At the DFT-r2SCAN level, GeNi3Si3Zr (Pm) (using the TiNi3GeSi3 cell parameters) shows a density of states within about 0.2 eV of the Fermi level of 0.516 states/eV per atom.

According to DFT-r2SCAN, Zn3InAlO6 (R3m) has a calculated smallest direct gap of 0.703 eV.

According to PET-OMat-S (machine-learned potential), ClLiNNb (P-6m2) (at 12 GPa) has a volume of 11.9 Å³ per atom.

According to PBE0@PBE, OPb (Pmn2_1) (under biaxial strain of +0.8% in the (010) plane) (remark: doubtful: the step to a band edge, which was taken from another method's bands, may not hold here) has a calculated band gap of 3.30 eV. Experimentally, unstrained OPb (phase not stated) has a band gap of 2.0 eV.

According to DFT-PBEsol, CdSnO2 (P4/nmm) has a calculated band gap of 0.94 eV.

At the BLYP level, GeN2OSi (Cc) ([010] axis strained uniaxially by -1%) shows a hole mass (harmonic mean over directions) of 1.971 m_e, an energy relative to the unstrained cell of 0.748 meV/atom and a uniaxial stress, positive in tension of -1.528 GPa.

At the DFT-PBEsol level, BInSb2 (R3m) shows a volume of 25.6 Å³ per atom.

According to DFT-PBEsol, LaSi2Ti (Pmn2_1) (under biaxial strain of +1% in the (001) plane) has a volume of 19.9 Å³ per atom.

According to AM05, La2YLuO6 (P3m1) has a formation energy of -3.41 eV per atom.

According to PET-OMAD-S (machine-learned potential), Ni3Zn2Al (P4/mmm) (-1.2% uniaxial strain along [110]) has an energy relative to the unstrained cell of 0.487 meV/atom and a uniaxial stress, positive in tension of -1.405 GPa.

At the PW91 level, AlB2InN4 (P3m1) shows a calculated band gap of 0.62 eV.

At the PBE+U level, O3RbV (Pbcm) shows a magnetic moment of 0.00 μB per atom.

At the DFT-PBEsol level, Ag2PdSn (Pm) shows a shortest distance from Sn to its first shell of neighbours of 2.813 Å and a longest distance from Sn to its first shell of neighbours of 3.115 Å.

According to SevenNet-0 (machine-learned potential), FeSi-type RuSi (P2_13) (remark: without LO-TO splitting) has a highest zone-center phonon of 304 cm⁻¹.

According to HSE06@PBE, Cs2I6Sn double perovskite (under biaxial strain of +1% in the (110) plane) has a calculated smallest direct gap of 0.979 eV.

At the RPBE level, a two-dimensional crystal of B3NP2 shows a calculated smallest direct gap of 0.954 eV.

At the DFT-PBEsol level, AsCa2K2Sb (P4mm) shows an elastic constant C33 of 35.11 GPa, an elastic constant C44 of 6.55 GPa, a Poisson's ratio (Hill average) of 0.289, a longitudinal speed of sound in a polycrystal of 3.557 km/s, a transverse speed of sound in a polycrystal of 1.936 km/s and an elastic Debye temperature of 196.2 K.

According to DFT-r2SCAN, zinc blende MnN (F-43m) (under biaxial strain of -2% in the (110) plane) has a volume of 9.3 Å³ per atom.

According to DFT-r2SCAN, AlAsGaSb (P3m1) (at 4 GPa) (remark: doubtful: so small a gap may close between the k-points) has a calculated band gap of 0.08 eV.

According to MACE-MPA-0 (machine-learned potential), TiCuAl2 (P4/mmm) has a formation energy of -0.38 eV per atom.

At the DFT-PBEsol level, PtSeTeZn (P4/mmm) (+2.4% [110] uniaxial strain, lateral dimensions fixed) shows a density of states within about 0.2 eV of the Fermi level of 0.346 states/eV per atom, a mean Fermi velocity of 9.537 10⁵ m/s and a uniaxial stress, positive in tension of 4.538 GPa.

At the DFT-PBE level, In3GaP4 (P-43m) shows a formation energy of -0.27 eV per atom.

At the EAM (force field) level, B2 MgAu (Pm-3m) (-3% biaxial strain in the (111) plane) shows a lowest optical phonon at the zone centre (negative if imaginary) of 239.4 cm⁻¹.

At the PBE0@PBE level, willemite-II N4Si3 (I-43d) (under biaxial strain of -2% in the (001) plane) shows a calculated band gap of 6.18 eV. Measurements on unstrained N4Si3 (amorphous) find a band gap of 5.0 eV (approximate value).

According to DFT-PBE, Ga7AlP3As5 (Cm) (+1.6% biaxial strain in the (001) plane) has a calculated band gap of 0.77 eV.

According to PBEsol+U, O4SiZr (F-43m) has a volume of 23.3 Å³ per atom. When O4SiZr (I41/amd) is measured, the volume is 10.97 Å³/atom (diffraction).

According to GW (G₀W₀@PBE), PtS4Zr (P2/m) has a calculated smallest direct gap of 1.641 eV.

At the DFT (LDA) level, F4H3K (R-3c) (+4.5% [1-100] uniaxial strain, lateral dimensions fixed) (remark: doubtful: it relaxed to a cell whose proportions differ from the given one's by over 8%) shows a calculated smallest direct gap of 7.289 eV.

According to DFT-r2SCAN, AsNb (I4_1md) (remark: without LO-TO splitting) has a highest zone-center phonon of 268 cm⁻¹. In the lab, it shows a highest zone-centre phonon of 268.2 cm⁻¹ (non-centrosymmetric body-centred tetragonal (AsNb type), single crystal, 300 K, polarized micro-Raman).

At the DFT-PBE level, FeIrMn2 (Fm-3m) ([001] axis strained uniaxially by -1%) shows a density of states within about 0.2 eV of the Fermi level of 0.876 states/eV per atom, a mean Fermi velocity of 3.199 10⁵ m/s, a spin polarisation near the Fermi level of 81.10 %, a largest spin moment on one atom of 2.658 μB, an energy relative to the unstrained cell of 0.364 meV/atom and a uniaxial stress, positive in tension of -0.913 GPa.

According to DFT-r2SCAN, Ba2InNbO6 (P4/mmm) (remark: doubtful) has an electron effective mass of 0.48 electron masses.

According to DFT-PBE, Al3LuO6 (R3) ([1-100] axis strained uniaxially by -1.6%) has a volume of 9.8 Å³ per atom.